{"formula": "potassium triselenide", "sg": "Cmc21, No. 36", "case": "-3% (010) biaxial strain", "xc": "LDA", "remark": "without LO-TO splitting", "ω_max(Γ) [cm^-1]": 237}
{"formula": "InB3O6", "sg": "C2", "case": "on the lattice of BiB3O6", "xc": "GGA-PBE", "remark": "without LO-TO splitting", "ω_max(Γ) [cm^-1]": 1366}
{"formula": "ordered In0.5Ga0.5Se", "sg": "P-6m2, No. 187", "xc": "PBE+D3(BJ)", "remark": "without LO-TO splitting", "ω_max(Γ) [cm^-1]": 288}
{"formula": "AlBNP", "sg": "P-6m2, No. 187", "case": "+1.5% (0001) biaxial strain, out-of-plane dimension fixed", "xc": "PBE+D3(BJ)", "remark": "without LO-TO splitting", "ω_max(Γ) [cm^-1]": 967}
{"formula": "wurtzite GaP", "sg": "P63mc", "xc": "LDA", "remark": "without LO-TO splitting", "ω_max(Γ) [cm^-1]": 374, "experiment": "GaP (F-43m): highest zone-centre phonon 366 cm⁻¹ (300 K, infrared reflectivity)"}
{"formula": "BaSrTi2O6", "sg": "Fm-3m", "case": "-1.5% uniaxial strain along [111]", "xc": "CHGNet 0.3.0 (machine-learned potential)", "remark": "without LO-TO splitting", "ω_max(Γ) [cm^-1]": 794}
{"formula": "Ga2AlAs3", "sg": "Imm2, No. 44", "case": "-2% (001) biaxial strain", "xc": "SevenNet-l3i5 (machine-learned potential)", "remark": "without LO-TO splitting", "ω_max(Γ) [cm^-1]": 339}
{"formula": "RbLiSe", "sg": "F-43m, No. 216", "xc": "SevenNet-l3i5 (machine-learned potential)", "remark": "without LO-TO splitting", "ω_max(Γ) [cm^-1]": 141}
{"formula": "Pd2Ag7Cu3Sn4", "sg": "Pm, No. 6", "xc": "PET-OMat-S (machine-learned potential)", "remark": "without LO-TO splitting", "ω_max(Γ) [cm^-1]": 170}
{"formula": "zinc-blende SiGe", "sg": "F-43m", "xc": "GGA-PBEsol", "remark": "without LO-TO splitting", "ω_max(Γ) [cm^-1]": 406, "experiment": "Si0.5Ge0.5 (diamond-type random alloy, Fd-3m): highest zone-centre phonon 490 cm⁻¹ (film, 300 K, Raman scattering)"}
{"formula": "AuBSi", "sg": "P63/mmc, No. 194", "xc": "GGA-PBEsol", "remark": "without LO-TO splitting", "ω_max(Γ) [cm^-1]": 754}
{"formula": "Cs2InYBr6", "sg": "Fm-3m, No. 225", "xc": "GGA-PBEsol", "remark": "without LO-TO splitting", "ω_max(Γ) [cm^-1]": 187}
{"formula": "ordered Hg0.5Zn0.5S", "sg": "R3m, No. 160", "case": "+2% (0001) biaxial strain", "xc": "Stillinger-Weber (force field)", "remark": "without LO-TO splitting", "ω_max(Γ) [cm^-1]": 442}
{"formula": "LaLuAl2O6", "sg": "I-42m", "xc": "SevenNet-0 (machine-learned potential)", "remark": "without LO-TO splitting", "ω_max(Γ) [cm^-1]": 739}
{"formula": "ordered ZnS0.5Se0.5", "sg": "P3m1, No. 156", "xc": "PET-OMAD-S (machine-learned potential)", "remark": "without LO-TO splitting", "ω_max(Γ) [cm^-1]": 300}
{"formula": "ordered HgSe0.5Te0.5", "sg": "R3m, No. 160", "case": "under 6 GPa", "xc": "GGA-PBEsol", "remark": "without LO-TO splitting", "ω_max(Γ) [cm^-1]": 190}